{"formula": "CuAlNBr", "sg": "R3m, rhombohedral", "xc": "PET-OMat-S (machine-learned potential)", "average volume per atom [Å³/atom]": 17.2}
{"formula": "RbLaTa2O7", "sg": "P4/mmm", "case": "+2% biaxial strain in the (110) plane", "xc": "r²SCAN", "average volume per atom [Å³/atom]": 15.8}
{"formula": "InGaAsSb", "sg": "R3m, rhombohedral", "case": "ε_biax = -2% in the (0001) plane", "xc": "PET-OMat-S (machine-learned potential)", "strain energy [meV per atom]": 6.154, "average of the two in-plane principal stresses (tension taken as positive) [GPa]": -1.682}
{"formula": "Li4PCl", "sg": "R-3m", "case": "+2% biaxial strain in the (0001) plane", "xc": "LDA", "directional harmonic mean hole mass ⟨1/m_h*⟩⁻¹ [mₑ]": 0.454, "strain energy [meV per atom]": 3.533, "average of the two in-plane principal stresses (tension taken as positive) [GPa]": 1.591}
{"formula": "cubic perovskite CsCaF3", "sg": "Pm-3m, cubic", "case": "(001) in-plane biaxial strain of +2%, no out-of-plane cell relaxation", "xc": "LDA", "calculated smallest direct gap [eV]": 6.725}
{"formula": "InGaP2", "sg": "Cm", "case": "at 1.5 GPa", "xc": "HSE06@PBE", "calculated smallest direct gap [eV]": 2.013, "measured": "InGaP2 (alloy, F-43m) at ambient pressure: band gap 1.9 eV (295 K)"}
{"formula": "α-Ta2C", "sg": "P-3m1, trigonal", "case": "ε_biax = -1% in the (0001) plane", "xc": "GGA-PBE", "remark": "doubtful", "mean carrier speed at the Fermi energy [10⁵ m/s]": 4.157}
{"formula": "orthorhombic tridymite (SiO2)", "sg": "C2221, orthorhombic", "case": "+2% [010] uniaxial strain", "xc": "HSE06@PBE", "calculated smallest direct gap [eV]": 7.315, "measured": "unstrained SiO2 (P42/mnm): optical gap 8.75 eV (single crystal, 290 K, optical absorption threshold)"}
{"formula": "CdHgZn2S4", "sg": "P3m1", "case": "+1% biaxial strain in the (10-10) plane", "xc": "Stillinger-Weber (force field)", "frequency of the lowest Γ-point optical mode (negative values denote imaginary frequencies) [cm-1]": 39.06}
{"formula": "AlCl3", "sg": "R-3c", "xc": "GGA-PBE", "incompressibility [GPa]": 36}
{"formula": "Cd3SSeTe", "sg": "P3m1, trigonal", "case": "(0001) in-plane biaxial strain of +3%, no out-of-plane cell relaxation", "xc": "GGA-PBEsol", "strain energy [meV per atom]": 15.88, "average of the two in-plane principal stresses (tension taken as positive) [GPa]": 2.970}
{"formula": "SrBaHf2O6", "sg": "Fm-3m", "xc": "SevenNet-l3i5 (machine-learned potential)", "average volume per atom [Å³/atom]": 14.5}